Q: What does HSE06 give for Cs3BO3 (#176)?
A: The computed band gap is 1.97 eV.

Q: What does PET-OMat-S (machine-learned potential) give for ordered Nb0.5Ta1.5Si (#42)?
A: The lowest optical phonon at the zone centre (negative if imaginary) is 94.03 cm⁻¹.

Q: What does HISS give for Nb3B4 (Immm) (-2.4% biaxial strain in the (100) plane)?
A: The volume is 9.9 Å³/atom.
Experimentally, unstrained Nb3B4 (Immm) has a volume of 10.97 Å³/atom (diffraction).

Task: estimate the SevenNet-l3i5 (machine-learned potential) result for CsVF3 (#221).
Answer: shear modulus (Hill average) 36.90 GPa, Young's modulus (Hill average) 95.24 GPa, Poisson's ratio (Hill average) 0.290, longitudinal speed of sound in a polycrystal 5.060 km/s, transverse speed of sound in a polycrystal 2.749 km/s and elastic Debye temperature 359.5 K

Task: estimate the HSE06 result for Ag2SrSnCl6 (R3) (remark: without LO-TO splitting).
Answer: top optical phonon 219 cm-1

Q: What does r²SCAN give for Sr2LuSbO6 (#12) (lattice parameters set to Sr2LuBiO6 values)?
A: The mean distance to the nearest neighbour is 2.152 Å and the mean distance from the Sb site to its 6 nearest neighbours is 2.014 Å.

Q: What does MS-B86bl give for LaSbO4 (#88)?
A: The volume is 14.7 Å³/atom.

Q: What does MS-B86bl give for HgRhNiIn (#216)?
A: The volume is 16.0 Å³/atom.

Task: estimate the CAM-B3LYP result for Sc2CuAgSn2S6 (#8).
Answer: computed smallest direct gap 4.670 eV

Task: estimate the HSE06 result for BaSrAuGe (R3m).
Answer: density of states within about 0.2 eV of the Fermi level 0.599 states/eV per atom and mean Fermi velocity 3.649 10⁵ m/s

Q: What does GLLB-SC give for monoclinic NO2 (at 4 GPa)?
A: The computed smallest direct gap is 4.052 eV.

Task: estimate the LDA result for CaAl3 (#225).
Answer: elastic constant C11 50.23 GPa, elastic constant C12 55.52 GPa and elastic constant C44 22.61 GPa

Q: What does r²SCAN give for AlB3P2Sb2 (#35) (at 6 GPa)?
A: The volume is 16.2 Å³/atom.

Q: What does BLYP give for MgNi3B (#221)?
A: The density of states within about 0.2 eV of the Fermi level is 0.747 states/eV per atom.

Task: estimate the r2SCAN+D3(BJ)-ATM result for CdSe (#59).
Answer: computed band gap 1.14 eV
In experiments on CdSe (P63mc), the band gap is 1.7 eV (bulk).

Q: What does PET-OMAD-S (machine-learned potential) give for Au4Pb4BiSb3 (#215)?
A: The highest zone-centre vibration of the computed cell is 113.3 cm⁻¹ and the energy of mixing from AuPbSb and AuPbBi in the F-43m structure is -1.573 meV/atom.